* trigonal CoAuCuSn3 [P-3m1]: HSE06 calculated band gap 0.00 eV
* trigonal AuIn2SnBi [P3m1], (11-20)-oriented surface, 9.0 Å thick film: TM (remark: doubtful: it includes the strain energy of another functional's geometry) surface energy 0.66 J/m²
* CaTaGe [P4/nmm], neutral Ta vacancy, 24-atom cell, from the pure elements: SevenNet-0 (machine-learned potential) formation energy 1.12 eV
* B1 lead(II) telluride, (110)-oriented surface, 6.8 Å thick film: r2SCAN+rVV10 electron affinity 4.48 eV; vs measured: PbTe (Fm-3m): electron affinity = 4.6 eV (photoemission)
* orthorhombic Sr2Zn3O5 [Immm], (010)-oriented surface, 6.3 Å thick film: HSE06 surface energy 0.74 J/m²
* orthorhombic La3YSb4 [Cmmm], Zr_Y, 1 out of 4: rev-vdW-DF2 density of states within about 0.4 eV of the Fermi level 0.210 states/eV per atom
* Ta2AlC MAX phase [P6_3/mmc], Cr_Al, 1 out of 8: r2SCAN (remark: doubtful) lattice constant c 14.00 Å, mean distance from the doped site to its 12 nearest neighbours 2.978 Å, change in volume per atom 0.388 %
* Ta2Se3Te [P-6m2], Cl substituting for Se (site 3 of 3), 1 in 18: rev-vdW-DF2 density of states within about 0.4 eV of the Fermi level 0.739 states/eV per atom